Computed values

r2SCANh run on boron nitride (BN) (space group Fm-3m) finished: computed minimum direct band gap = 7.171 eV; vs experimental value: BN (hexagonal (h-BN), P63/mmc): smallest direct gap = 6.4 eV (film, 300 K, photocurrent spectroscopy)
PBE+U run on Cu2ZnSnO4 (space group P-3m1) (remark: doubtful: the smearing may have much effect on the result) finished: magnetization M = 0.0 μB per atom